DFT results

r²SCAN gives Ni1 Ru1 Si2(100) (P21, #4) (ISPIN = 1) a surface energy per unit area of 1.60 J m-2.
r2SCAN+rVV10 predicts that Pt1 Te5 Y4 (C2/m, #12) has a ρ_calc of 6.00 g/cm^3, an E_compound − E_competing phases of 245 meV atom⁻¹ and an E_coh of 4.97 eV atom⁻¹.
HSEsol gives O6 V2 Zn1 (C2/m, #12) a volume of 12.3 A^3/atom. As measured, O6 V2 Zn1 (C2) has a volume of 11.07 Å³/atom (diffraction).
r2SCAN+U gives Cr1 O3 V1 (Ibca, #73) a G of 96 GPa and an E of 251 GPa.
r²SCAN gives As3 Ir1 Rh5 (I-4m2, #119) a volume of 15.4 A^3/atom.
r²SCAN predicts that MgZnO2 (Pna21) has a ρ_calc of 4.26 g/cm^3 and an E_compound − E_competing phases of 53 meV atom⁻¹.
r²SCAN gives HfTaMn4 (P-6m2) a compression modulus of 105 GPa.
r2SCAN+rVV10 predicts that Zn3BeO4 (P-43m) has a ρ_calc of 5.43 g/cm^3 and an E_coh of 4.47 eV atom⁻¹.